DFT results

crystal, space group, system, method, remark, result, observed
Ti3MgC, Pm-3m, -, PET-OMAD-S (machine-learned potential), -, shear modulus (VRH average) 83.72 GPa; Hill-averaged Young's modulus 208.9 GPa; c11 269.2 GPa; c12 72.13 GPa; c44 75.07 GPa; Poisson's ratio (Voigt–Reuss–Hill average) 0.247, -
KIBr2, "P63/mmc, no. 194", -, HISS, -, V/N 49.1 Å3/atom, -
Gd2ScInO, "P4/mmm, no. 123", -, BEEF-vdW, not the ground state, V/N 21.6 Å3/atom, -
Co2ZnSn, "Fm-3m, no. 225", +1.6% equibiaxial strain in (110), optB88-vdW, -, calculated E_g 0.00 eV, -
Ga2AsP, "Cm, no. 8", -, optB88-vdW, -, V/N 22.6 Å3/atom, -
NbCr7, I4/mmm, -, HSE03, -, calculated E_g 0.00 eV, -
LaMnCoP2, I-4m2, -, PET-OMat-S (machine-learned potential), -, V/N 16.0 Å3/atom, -
GaAl3N4, "P-4m2, no. 115", -, HSE06 hybrid DFT, -, calculated min. direct gap 4.590 eV, "GaAl3N4 (alloy, P63mc): band gap = 5.2 eV (film, doped, 295 K, photoluminescence)"
BaIrGe2, "R-3m, no. 166", -, MACE-MPA-0 (machine-learned potential), -, shear modulus (VRH average) 21.17 GPa; Hill-averaged Young's modulus 58.24 GPa; c11 137.5 GPa; c12 78.49 GPa; c13 44.36 GPa; c33 108.2 GPa, -
antifluorite potassium telluride, -, uniaxial [001] strain of +4.5%, HSE06 hybrid DFT, -, V/N 46.9 Å3/atom, unstrained K2Te (Fm-3m): volume = 45.15 Å³/atom (diffraction)
Hg4ZnS4Se, R3m, -, DFT (PBEsol), -, ΔH_f -0.30 eV atom⁻¹, -
hexagonal tantalum diboride, -, "ε_biax = +2.4% in the (10-10) plane, all other strains zero", HSE06 hybrid DFT, -, density of states within about 0.2 eV of the Fermi energy 0.306 states/eV per atom; Fermi velocity averaged over the Fermi surface 9.711 10⁵ m/s; elastic strain energy 24.07 meV/atom; mean in-plane stress (negative in compression) 16.77 GPa, -
Rh2PtCuAl4, C222, -, MACE-MPA-0 (machine-learned potential), without LO-TO splitting, highest-frequency Γ mode without LO–TO splitting 418 cm^-1, -
SrTiPt, P4/nmm, -, WC, -, density of states within about 0.2 eV of the Fermi energy 1.008 states/eV per atom, -
HfZrSbN, "P-6m2, no. 187", -, r2SCAN meta-GGA, -, bulk resistivity at room temperature 30.2 μΩ-cm, -
W2Mo4Co3Ru, "Amm2, no. 38", -, SevenNet-l3i5 (machine-learned potential), doubtful: the cell and its end members may not have kept one structure, mixing energy relative to WMo2Co2 and WMo2Ru2 in the I4mm structure -3.808 meV/atom, -